First-principles data

According to HSE06, a P-for-O substitution (2-fold site) in monoclinic WZnO4 (site fraction 1/16) has a theoretical largest spacing between adjacent energy levels near the Fermi level of 1.926 eV, a theoretical energy gap between occupied and unoccupied states of 1.926 eV, a net spin magnetization integrated over the cell of 1 Bohr magnetons and a maximum spin magnetic moment on a single atom of 0.313 Bohr magnetons. At the PBE level, an In-for-Mg substitution in ordered Mg0.5Zn0.5O (P-4m2) (+2% equibiaxial strain parallel to (001), In doping level 12.5%) shows a theoretical largest spacing between adjacent energy levels near the Fermi level of 1.469 eV and a theoretical energy gap between occupied and unoccupied states of 0.000 eV. Measurements on Mg0.5Zn0.5O (alloy, P63mc) find a band gap of 4.5 eV (film). According to PBEsol, a neutral Hf-site vacancy in ordered Hf0.5Zr0.5O2 (P21/m) (simulation box of 24 atoms) has a theoretical largest spacing between adjacent energy levels near the Fermi level of 2.432 eV and a theoretical energy gap between occupied and unoccupied states of 0.676 eV. According to HSE06@PBE, an In-for-Ga substitution (site 3 of 4) in ordered Ga0.625Al0.375N (Cm) (site fraction 1/10) has a theoretical largest spacing between adjacent energy levels near the Fermi level of 3.744 eV and a theoretical energy gap between occupied and unoccupied states of 3.744 eV.